GeSi$_3$C$_4$ [P3m1, trigonal], using the PbSi$_3$C$_4$ cell parameters by GW (G0W0 from PBE) -> computed band gap 2.66 eV
pyrochlore Y$_2$Ge$_2$O$_7$ [Fd$\bar{3}$m, cubic], uniaxial strain ε = +1.2% along [111] by HSE06@PBE -> computed band gap 4.98 eV
LuGaO3 [P3m1], -1.2% biaxial strain in the (0001) plane by DFT-PBE -> computed band gap 1.16 eV
BaPbZr2O6 [I4mm] by DFT-PBE -> computed band gap 3.37 eV
Mg$_4$SSe$_2$Te [Pmm2, orthorhombic] by PBE0@PBE -> computed band gap 3.31 eV
Ga$_3$PAs$_2$ [Cm, monoclinic], Imm2 ordering by GW (G0W0 from PBE) -> computed band gap 1.69 eV
Sn$_2$GeSi$_3$N$_8$ [Pm, monoclinic], +1% (001) biaxial strain by HSE06@PBE -> computed band gap 3.32 eV
titanium iridium oxide TiIrO$_4$ [Cmmm, orthorhombic], uniaxial strain ε = +1.5% along [001] by DFT-PBE -> computed band gap 0.00 eV
FeMn3Zn4 [P4/mmm], +3% biaxial strain in the (001) plane by PBE+rVV10L -> computed band gap 0.00 eV
copper scandium fluoride CuScF$_4$ [Cmmm, orthorhombic], external pressure of 1 GPa by DFT (LDA) -> computed band gap 0.76 eV
FeSi-type RuSi [P2$_1$3, cubic] by GW (G0W0 from PBE) -> computed band gap 0.39 eV; vs observed: band gap 0.31 eV (activated resistivity)
silver gallium oxide Ag$_3$GaO$_3$ [R32, rhombohedral] by r2SCAN+rVV10 -> computed band gap 0.00 eV
hafnium zirconium vanadium selenide HfZrVSe$_6$ [P3m1, trigonal] by DFT-r2SCAN -> computed band gap 0.00 eV
silver copper tin antimonide Ag$_3$Cu$_3$SnSb [Pmm2, orthorhombic], +1% (001) biaxial strain by DFT-PBEsol -> computed band gap 0.00 eV
gallium aluminum nitride GaAl$_3$N$_4$ [P3m1, trigonal] by DFT-HSE06 -> computed band gap 4.51 eV; vs observed: GaAl3N4 (alloy, P63mc): band gap 5.2 eV (film, doped, 295 K, photoluminescence)
SiC [R$\bar{3}$m, rhombohedral] by PBE0@PBE -> computed band gap 1.86 eV; vs observed: SiC (phase not stated): band gap 3.0 eV (indirect)
Ti$_4$AlN$_3$ MAX phase, uniaxial strain ε = -1.2% along [11$\bar{2}$0] by DFT-PBE -> computed band gap 0.00 eV; vs observed: unstrained Ti4AlN3 (P63/mmc): band gap 0 eV (a metal, no gap)
K$_4$Li$_2$AsP [Amm2, orthorhombic] by DFT-PBE -> computed band gap 0.79 eV
ScCu2InO4 [P2/m] by GW (G0W0 from PBE) -> computed band gap 2.33 eV
barium titanium tin oxide Ba$_2$TiSnO$_6$ [P4/mmm, tetragonal], uniaxial strain ε = +1.2% along [001] by LDA+U -> computed band gap 2.22 eV
Ge2N2O [Cmc21], -0.5% biaxial strain in the (001) plane by DFT-PBE -> computed band gap 2.85 eV
ε-InSe [P$\bar{6}$m2, hexagonal], -1.5% (0001) biaxial strain by HSE03 -> computed band gap 1.19 eV; vs observed: unstrained InSe (P-6m2): band gap 1.31 eV (4 K, near-band-edge photoluminescence peak)
Al3As2Sb [P3m1], -0.75% uniaxial strain along [0001] by GW (G0W0 from PBE) -> computed band gap 1.30 eV
barium hafnium zirconium sulfide Ba$_4$Hf$_3$ZrS$_{12}$ [P$\bar{1}$, triclinic] by HSE06@PBE -> computed band gap 2.14 eV
intermetallic NiCu$_3$ [P$\bar{6}$m2, hexagonal] by WC -> computed band gap 0.00 eV; vs observed: Cu0.75Ni0.25 (alloy, Fm-3m): band gap 0 eV (metallic, no gap)
Zn2SSe [R3m], +2.25% uniaxial strain along [1-100], other dimensions held by HSE06@PBE -> computed band gap 2.23 eV
SbVBr$_8$ [P2, monoclinic], -3% (010) biaxial strain by PBE+D3(BJ) -> computed band gap 0.19 eV
Sc2Sn2O7 [Fd-3m] by DFT-PBE -> computed band gap 2.93 eV
InGaAlN3 [P3m1] by DFT-HSE06 -> computed band gap 1.97 eV
magnesium mercury zinc telluride MgHgZn$_2$Te$_4$ [P$\bar{4}$m2, tetragonal] by PBE+D3(BJ) -> computed band gap 0.81 eV
Fe3CoB4 [Pm], -1.5% uniaxial strain along [010] by RPBE -> computed band gap 0.00 eV
ilmenite-type MgTiO$_3$ by DFT-HSE06 -> computed band gap 5.24 eV; vs observed: band gap 3.7 eV (298 K)